First-principles data

orthorhombic Cs2CuTaSe4 (Pmmn, No. 59)
functional: r2SCAN+rVV10
volume: 32.7 Å3/atom

monoclinic ordered Mg0.8Cd0.2O (C2/m, No. 12)
functional: r2SCAN meta-GGA
volume: 10.1 Å3/atom

orthorhombic Mg5Co2O8 (Immm, No. 71), spin-unpolarized
functional: r2SCAN+U
volume: 9.3 Å3/atom

trigonal bismuth selenide iodide (P-3m1, No. 164)
functional: rev-vdW-DF2
volume: 34.5 Å3/atom
observed: BiSeI (Pnma): volume = 32.34 Å³/atom (293 K, diffraction)

alpha-molybdic anhydride
functional: HSE06+D3
volume: 12.6 Å3/atom
observed: volume = 12.69 Å³/atom (diffraction)

hexagonal TlSbO3 (P6322, No. 182)
functional: r2SCAN+rVV10
volume: 17.2 Å3/atom
observed: volume = 17.40 Å³/atom (diffraction)

Mg2TeO5 (Cmcm)
functional: HSE06 hybrid DFT
volume: 12.1 Å3/atom

monoclinic PrTh5H3Se10 (P21/m, No. 11)
functional: r2SCAN meta-GGA
volume: 23.2 Å3/atom

LiMg2InO4 (I-4m2)
functional: r2SCAN+rVV10
volume: 9.8 Å3/atom

orthorhombic Cs2Mg3O4 (Ibam, No. 72)
functional: HSE06 hybrid DFT
volume: 17.6 Å3/atom

orthorhombic Ag2GeSeS2 (Cmc21, No. 36)
functional: r2SCAN+rVV10
volume: 23.1 Å3/atom

monoclinic K4Mg2OSe3 (Cm, No. 8)
functional: r2SCAN meta-GGA
volume: 27.3 Å3/atom

Sc2TeS2 (Fddd)
functional: r2SCAN meta-GGA
volume: 24.5 Å3/atom

Mg3HfTi5O3N6 (I4mm)
functional: r2SCAN meta-GGA
volume: 9.8 Å3/atom

cubic Hf6Ni7Ga16 (Fm-3m, No. 225)
functional: r2SCAN meta-GGA
volume: 14.7 Å3/atom

AgMg8Hg7Te16 (P-4)
functional: r2SCAN meta-GGA
volume: 34.4 Å3/atom

orthorhombic Mg4NiO5 (Fdd2, No. 43)
functional: r2SCAN meta-GGA
volume: 9.4 Å3/atom

tetragonal CaZn(CO3)2 (P-421m, No. 113)
functional: PBE0
volume: 12.1 Å3/atom

cubic Cu3Ga5Sb2S6 (I-43m, No. 217)
functional: r2SCAN meta-GGA
volume: 21.0 Å3/atom

SrSiO3 (C2/c)
functional: r2SCAN meta-GGA
volume: 13.8 Å3/atom

trigonal MgZr2N3 (P-3m1, No. 164)
functional: r2SCAN meta-GGA
volume: 11.7 Å3/atom

orthorhombic Y2Cu2O5 (Pna21, No. 33)
functional: r2SCAN+U+rVV10
volume: 13.0 Å3/atom
observed: volume = 13.07 Å³/atom (diffraction)

cubic ZrZn (Pm-3m, No. 221)
functional: r2SCAN meta-GGA
volume: 18.4 Å3/atom
observed: volume = 18.56 Å³/atom (diffraction)

orthorhombic La2Pd6Si (Immm, No. 71)
functional: r2SCAN meta-GGA
volume: 18.8 Å3/atom

Bi2Se2S (Pnma)
functional: r2SCAN+rVV10
volume: 27.1 Å3/atom

hexagonal ditantalum carbide (P63mc, No. 186)
functional: r2SCAN meta-GGA
volume: 13.9 Å3/atom
observed: Ta2C (P-3m1): volume = 13.77 Å³/atom (293 K, diffraction)

orthorhombic Ba2MgTe3 (Pnma, No. 62)
functional: HSE06 hybrid DFT
volume: 37.6 Å3/atom

orthorhombic IrVO4 (Cmmm, No. 65)
functional: r2SCAN meta-GGA
volume: 10.2 Å3/atom

orthorhombic BaLaGa3O7 (Cmm2, No. 35)
functional: r2SCAN meta-GGA
volume: 15.1 Å3/atom

orthorhombic MnFe3N4 (Pmc21, No. 26)
functional: r2SCAN meta-GGA
volume: 11.0 Å3/atom

trigonal Ir9HgSn8Te2 (P-3m1, No. 164)
functional: r2SCAN meta-GGA
volume: 21.3 Å3/atom

NiPdAl3 (P3m1)
functional: r2SCAN meta-GGA
volume: 14.7 Å3/atom